Computed values

Crystal; Symmetry; measured; Method; Remark; Average volume per atom [Å³/atom]
CoWP; Pnma; -; MACE-MPA-0 (machine-learned potential); -; 12.0
ordered W0.5Mo0.5Si2; C2/m; -; SevenNet-0 (machine-learned potential); -; 13.7
TiSiC2; P63mc; -; DFT-PBE; -; 11.8
Ni2PAsS2; P21; -; SevenNet-l3i5 (machine-learned potential); -; 14.7
Bi-I; -; volume 35.39 Å³/atom (diffraction); PET-OMat-S (machine-learned potential); -; 36.7
MgIn6HfO12; C2; -; MACE-MPA-0+D3(BJ) (machine-learned potential); -; 15.1
LiO4I; I41/a; LiO4I (P21/c): volume 14.40 Å³/atom (diffraction); PBEsol+D3; doubtful: it relaxed to a cell whose proportions differ from the given one's by over 8%; 11.9
ZrGa3; I4/mmm; volume 17.21 Å³/atom (diffraction); DFT-PBEsol; -; 16.9
ZnSiN2; R-3m; -; DFT (LDA); -; 8.4
MgSn3O4; I4mm; -; r2SCAN+D3(BJ); -; 16.8
VPtNi; Pmmm; -; MACE-MPA-0 (machine-learned potential); -; 13.2
Hf2Nb2C2PN; I4/mmm; -; vdW-DF-cx; -; 12.8
ordered Hf0.75Zr0.25Se2; P-3m1; -; DFT (LDA); -; 23.1
Sc2YInO6; R3; -; DFT-PBEsol; -; 12.5
SrCd2P2; P-3m1; -; SevenNet-l3i5+D3(BJ) (machine-learned potential); -; 23.3
brookite (TiO2); -; volume 10.72 Å³/atom (diffraction); Buckingham (force field); -; 10.6